Computed values

With HSE, we obtain for a thin (001)-oriented layer of Ni₂Al₅ (around 10 angstroms thick, outermost aluminum swapped out for indium) (remark: doubtful) a N(E) within ~0.2 eV of EF of 0.278 states/eV per atom. Calculations on a (010) slab of BaCuCrTe₃ [P2₁/m] (6.3 Å thick film) with r²SCAN yield a magnetic moment of 0.5 μ_B/atom. With HLE17, we obtain for ordered Al₀.₅In₀.₅SiS₃ [P312] a me* of 0.34 m0. Calculations on Sr₃HfGe₂O₉ [P3̄m1] with HSE yield a calculated largest Eg near the Fermi energy of 4.310 eV and a calculated gap between the highest occupied and lowest unoccupied levels of 4.310 eV. With HSE, we obtain for neutral H at an interstitial site in MnGe₂Cl₆ [C2/m] (27-atom cell, chemical potentials of the pure elements) (remark: doubtful: it includes the strain energy of another functional's geometry) an E_f of 2.0 eV. Calculations on a Mg-on-Ni substitution in NiSi [Pmmn] (sublattice concentration 1/16) with LDA (remark: doubtful: it includes the strain energy of another functional's geometry) yield an energy of substitution of 3.0 eV. With r²SCAN+D3(BJ), we obtain for a neutral Zn vacancy defect in Sc₄Rh₂CuZn [R3̄m] (32-atom cell, chemical potentials of the pure elements) an E_f of 1.1 eV. With r²SCAN, we obtain for a Ba-on-Sr substitution in Sr₂CaZn₃Sn₄ [C222] (sublattice concentration 1/6) a N(E) within ~0.4 eV of EF of 0.249 states/eV per atom. Calculations on a neutral Ga antisite on the Al site (next to 1 N) in Ga₃Al₃NAs₅ [Pm] (24-atom cell, chemical potentials of the pure elements) with HSE (remark: doubtful: it includes the strain energy of another functional's geometry) yield an E_f of 0.7 eV. With HSE, we obtain for a Ti-on-Nb substitution in Nb₃Mo₅ [Im3̄m] (sublattice concentration 1/12) an energy of substitution of 0.1 eV. With HSE, we obtain for a (001) slab of monoclinic Y₂O₃ (14.0 Å thick film) a calculated band gap of 1.9 eV. In the lab, bulk Y2O3 (Ia-3) shows an optical gap of 5.61 eV (polycrystal, Tauc analysis of the UV absorption edge). Calculations on a neutral Sc vacancy defect (site 1 of 2) in Sc₂S₃ [C2/c] (in the scandium-rich limit, using a cell of 30 atoms) with MACE-MPA-0 (machine-learned potential) yield an E_f of 7.1 eV. Calculations on a (010) slab of Cs₂PdAuO₄ [Amm2] (13.0 Å thick film) with r²SCAN yield a surface energy per unit area of 0.2 J/m². Calculations on an isolated sheet of UWO₄F₄ with r²SCAN yield an E_vac − E_CBM of 7.9 eV. With GGA-PBEsol, we obtain for a (101̄0) slab of Ti₂ZnN [P6₃/mmc] (12.9 Å thick film) a surface energy per unit area of 2.4 J/m². Calculations on an isolated sheet of TaCoTe₅ [Cmcm] (N = 2 layers) with MS-B86bl yield a N(E) within ~0.2 eV of EF of 0.490 states/eV per atom. With GGA-PBEsol, we obtain for a (010) slab of TlHClBr [Cm] (12.5 Å thick film) a height difference between the highest and lowest nuclei in the film of 10.71 Å and a separation of the closest pair of atoms of 1.376 Å. Calculations on KCaBr3 [R-3] with HSE yield a calculated direct gap Eg,dir of 5.895 eV. With r²SCAN+SOC, we obtain for a neutral Hf vacancy defect (site 2 of 2) in ordered Hf₀.₇₅Ti₀.₂₅N [P4/mmm] (supercell of 32 atoms) a N(E) within ~0.4 eV of EF of 0.340 states/eV per atom. With GGA-PBEsol, we obtain for a Co-on-Mn substitution in MnPt₇ [I4/mmm] (sublattice concentration 1/4) a N(E) within ~0.4 eV of EF of 1.168 states/eV per atom, a spin polarization near EF of 11.07 %, a net spin magnetic moment per cell of 1.313 μB and a largest on-site spin moment of 3.931 μB. Calculations on the (11-20) surface of Ti4GeC2Bi [P-6m2] (7.9 Å film) with r²SCAN yield a surface energy per unit area of 1.7 J/m². With LDA, we obtain for HfTe [P4/nmm] a N(E) within ~0.4 eV of EF of 0.679 states/eV per atom. With PET-OMAD-S (machine-learned potential), we obtain for a neutral Ti vacancy defect (next to 1 Sn and 11 Ti) in Ti₈Sn [I4/mmm] (in the tin-rich limit, using a cell of 27 atoms) an E_f of 2.1 eV. Calculations on a (010) slab of NiV₂O₆ [Amm2] (10.7 Å thick film) with GGA-PBEsol yield a magnetic moment of 0.2 μ_B/atom.